Task: estimate the PBEsol result for EuNb2O6 [P4/mmm].
Answer: lattice parameter a 3.918 Å, length of lattice vector c 7.924 Å, volumetric mass density 5.922 g/cm3 and average nearest-neighbor distance 2.038 Å

Q: What does r2SCAN give for ordered Hf0.75Ti0.25N [Pm-3m]?
A: The lattice parameter a is 4.460 Å, the volumetric mass density is 11.97 g/cm3, the average nearest-neighbor distance is 2.230 Å, the shortest Ti–neighbor distance in the first coordination shell is 2.230 Å and the longest Ti–X distance (X = first-shell neighbor) is 2.230 Å.

Q: What does PBEsol give for O4TaV [I-4m2] (-3% biaxial strain in the (110) plane)?
A: The lattice parameter a is 3.878 Å, the length of lattice vector c is 9.367 Å, the volumetric mass density is 6.988 g/cm3, the average nearest-neighbor distance is 1.967 Å, the shortest V–neighbor distance in the first coordination shell is 1.970 Å and the longest V–X distance (X = first-shell neighbor) is 2.029 Å.

Q: What does r2SCAN give for Y3Ag2AuMg3 [Amm2]?
A: The lattice parameter a is 4.552 Å, the unit-cell edge length b is 13.08 Å, the length of lattice vector c is 6.984 Å, the volumetric mass density is 6.007 g/cm3 and the average nearest-neighbor distance is 2.887 Å.

Q: What does PBE give for AlGaInO6Sc [R3]?
A: The lattice parameter a is 5.221 Å, the length of lattice vector c is 13.92 Å, the volumetric mass density is 5.344 g/cm3, the average nearest-neighbor distance is 1.984 Å, the shortest In–neighbor distance in the first coordination shell is 2.105 Å and the longest In–X distance (X = first-shell neighbor) is 2.313 Å.

Q: What does PBEsol give for GaNbO4 [C2/m] (+1.5% biaxial strain in the (010) plane)?
A: The lattice parameter a is 12.72 Å, the unit-cell edge length b is 3.743 Å, the length of lattice vector c is 6.712 Å, the volumetric mass density is 4.950 g/cm3, the average nearest-neighbor distance is 1.888 Å and the shortest O–neighbor distance in the first coordination shell is 1.805 Å.
In the lab, GaNbO4 (C2/m) shows a = 12.66, b = 3.792, c = 6.615 Å (diffraction, on the paper's own axes).

Task: estimate the PBEsol result for SiC [I-4m2] (+1% biaxial strain in the (001) plane).
Answer: lattice parameter a 2.989 Å, length of lattice vector c 23.92 Å, volumetric mass density 3.115 g/cm3, average nearest-neighbor distance 1.820 Å, shortest C–neighbor distance in the first coordination shell 1.725 Å and longest C–X distance (X = first-shell neighbor) 1.875 Å
Experimentally, unstrained SiC (phase not stated) has a density of 3.18 g/cm³ (ceramic, sintered).

Q: What does PBE+D3(BJ) give for HfGeTe4 [Cmc21] (+0.75% biaxial strain in the (010) plane)?
A: The lattice parameter a is 3.991 Å, the unit-cell edge length b is 15.49 Å, the length of lattice vector c is 10.96 Å, the volumetric mass density is 7.465 g/cm3, the average nearest-neighbor distance is 2.742 Å and the shortest Hf–neighbor distance in the first coordination shell is 2.805 Å.
Experiment gives HfGeTe4 (Cmc21) a = 3.979, b = 15.953, c = 10.973 Å (290 K, diffraction, on the paper's own axes). Experiment gives unstrained HfGeTe4 (orthorhombic, Cmc21) a density of 7.35 g/cm³ (113 K, X-ray density).

Q: What does PBEsol give for an isolated sheet of MoSSe?
A: The lattice parameter a is 3.203 Å, the average nearest-neighbor distance is 2.435 Å and the distance between the outermost atomic planes is 3.224 Å.

Q: What does r2SCAN give for O5PbSe2 [P21/c] (-1% uniaxial strain along [010])?
A: The lattice parameter a is 4.582 Å, the unit-cell edge length b is 9.437 Å, the length of lattice vector c is 12.55 Å, the volumetric mass density is 5.828 g/cm3, the average nearest-neighbor distance is 1.800 Å and the shortest Se–neighbor distance in the first coordination shell is 1.670 Å.
Experiment gives O5PbSe2 (P21/c) a = 4.515 Å (295 K, diffraction structure determination, on the paper's own axes). Experiment gives unstrained O5PbSe2 (monoclinic) a density of 5.93 g/cm³ (X-ray diffraction).

Task: estimate the PBEsol result for YInAl2N4 [Pmmm].
Answer: lattice parameter a 3.181 Å, unit-cell edge length b 4.528 Å, length of lattice vector c 6.270 Å, volumetric mass density 5.768 g/cm3, average nearest-neighbor distance 2.222 Å and shortest Al–neighbor distance in the first coordination shell 2.216 Å

Q: What does PBEsol give for Ge2SiN4 [Cc] (at 8 GPa)?
A: The lattice parameter a is 6.652 Å, the unit-cell edge length b is 9.346 Å, the length of lattice vector c is 5.722 Å, the volumetric mass density is 5.256 g/cm3, the average nearest-neighbor distance is 1.766 Å and the shortest Ge–neighbor distance in the first coordination shell is 1.806 Å.